compound  symmetry  system  functional  remark  result  experimental value
Mn3Ga2O8  C2/m  (110) surface  r2SCAN+U+rVV10  may be polar  surface energy per unit area 1.52 J/m2  -
Pb1 S32 Y16 Zn7  P4̄3m, no. 215  (111)-oriented surface  DFT (r2SCAN)  -  surface energy per unit area 0.72 J/m2  -
YScO2  R-3m  -  r2SCAN+rVV10  -  G 57 GPa; E-modulus 149 GPa  -
Cu2 Ge1 Ni4 Si1  P4/mmm, no. 123  -  DFT (r2SCAN)  -  V/N 11.1 Å³/atom  -
Pt13B2  P-1  interstitial F  DFT (r2SCAN)  -  volume occupied by a single inserted F atom 10.7 Å³; change in total magnetization of the cell upon insertion of one F atom 0.00 μ_B  -
Pt2 Ru3 Ta3  Pmmm, no. 47  (112)-oriented surface  DFT (r2SCAN)  -  workfunction 4.92 eV  -
Sc4AsSe3  I4/mmm  -  DFT (r2SCAN)  -  V/N 20.4 Å³/atom  -
Ca23Hf4TaO32  Cmmm  -  DFT (r2SCAN)  -  largest site-resolved magnetic moment 1.19 μ_B; magnetization 0.00 T; energy by which FM order is favored over the best competing order -7 meV per magnetic atom  -
calcium titanate  R3̄, no. 148  -  hybrid DFT (HSE06)  -  computed smallest valence-to-conduction band separation at the same k-point 5.47 eV; crystallographic density D_x 3.74 g/cm3; E_hull (compound itself excluded from the hull) 34 meV atom⁻¹  CaTiO3 (orthorhombic perovskite, Pnma): smallest direct gap 3.5 eV (Gamma-Gamma, approximate); CaTiO3 (orthorhombic, Pnma): density 4.1 g/cm³
Ba2CdAs2  Cmc21  -  DFT (r2SCAN)  -  crystallographic density D_x 5.42 g/cm3; E_hull (compound itself excluded from the hull) -70 meV atom⁻¹; energy of cohesion 3.34 eV/atom  -
LiI·H₂O  Pmma, no. 51  -  r2SCAN+rVV10  -  formation energy per atom -1.24 eV/atom  LiH2IO (Pm-3m): formation enthalpy -590.5 kJ/mol (powder, 298.15 K, National Bureau of Standards evaluation of thermochemical measurements)
Li1 O6 Ru1 Sr3  R3̄c, no. 167  -  DFT (r2SCAN)  -  K_0 106 GPa  -
Ag1 Hf4 N3  R3̄m, no. 166  neutral missing N atom  DFT (r2SCAN)  -  change in total cell magnetization due to one vacancy 0.00 μ_B  -
Al1 N4 Ti3  Pm3̄m, no. 221  (100)-oriented surface  DFT (r2SCAN)  -  DFT-r2SCAN adsorption energy of atomic fluorine -2.65 eV  -
Sr5Si2P6  Pbam  -  DFT (r2SCAN)  -  formation energy per atom -1.05 eV/atom  -
Nb2As4O15  P21  -  an optimally tuned hybrid with spin-orbit coupling  -  computed electronic band gap 6.83 eV  -